Computed values

crystal & symmetry & system & theory & volume [Å³ per atom] & lab value \\
\hline
CsCl-type PtAl & - & spin polarization neglected & r2SCAN & 14.4 & - \\
orthorhombic CaTiO3 & Pnma & - & r2SCAN+U & 11.2 & volume 11.18 Å³/atom (diffraction) \\
orthorhombic Ti$_{6}$O$_{3}$Te$_{4}$I$_{2}$ & Immm & - & r2SCAN+D4 & 23.2 & - \\
rhombohedral tricalcium tungstate (Ca$_{3}$WO$_{6}$) & R3 & - & r2SCAN+U & 13.3 & Ca3WO6 (P21/c): volume 12.91 Å³/atom (diffraction) \\